Simulation summary

1. RbCdBr<sub>3</sub> (#221): GGA-PBEsol heat of formation -1.33 eV atom⁻¹ [lab value: RbCdBr3 (Pnma): formation enthalpy = -727 kJ/mol (by solution calorimetry)]